DFT results

TiSiC2 (#156), (0001) plane strained biaxially by +3.6%, remaining dimensions unchanged
functional: PBE
lowest ω_opt(Γ) (< 0 if imaginary): 60.06 cm-1
average high-frequency dielectric constant: 12.67
long-wavelength index of refraction (isotropic average): 3.560

Ti3NbB4 (Pm), -2.4% biaxial strain in the (010) plane
functional: PBE
atomic volume: 10.5 Å³ per atom

MnPdPt3Ni3 (P4mm)
functional: PW91
net spin moment: 0.66 μ_B/atom

WSe3 (tungsten triselenide) (#127)
functional: PBE+D3(BJ)
remark: doubtful: the gap is so narrow that the bands may be crossed or inverted
calculated band-gap energy: 0.11 eV

In2SbBi (#99), +1.5% isotropic strain within the (001) plane
functional: r2SCAN
remark: doubtful
electronic density of states near the Fermi level (within about 0.4 eV): 0.292 states/eV per atom

Na4PtPd (#166)
functional: PBEsol
remark: doubtful
c44: 10.00 GPa
Poisson's ratio from the Hill-averaged bulk and shear moduli: 0.321
speed of sound (longitudinal, polycrystalline): 2.857 km/s
aggregate shear-wave velocity VS: 1.466 km/s
Debye temperature from elastic constants: 165.6 K

SnO2 (Pccn)
functional: PBE
electron effective mass: 0.16 m₀
lab value: SnO2 (rutile, P42/mnm): electron mass 0.24 m_e

BaMn2As2 (barium manganese arsenide) (#139)
functional: LDA
electronic density of states near the Fermi level (within about 0.2 eV): 0.348 states/eV per atom
maximum spin magnetic moment on a single atom: 2.925 μ_B
lab value: ordered moment 3.88 μB (tetragonal ThCr2Si2-type, for Mn, 10 K, neutron powder diffraction)

BiVSe2Te2 (#10)
functional: LDA
net spin moment: 0.00 μ_B/atom

TiSnF8, sheet, +1% biaxial strain in its plane
functional: PBEsol
electron affinity χ: 6.54 eV

Bi2BrICl4, sheet, +1% biaxial strain in its plane
functional: PBE
remark: doubtful
ionization potential: 7.27 eV

TaNbAs2 (Imm2), +2.4% biaxial strain in the (100) plane
functional: PBEsol
strain energy: 15.31 meV/atom
mean in-plane stress σ∥ (positive = tensile): 5.913 GPa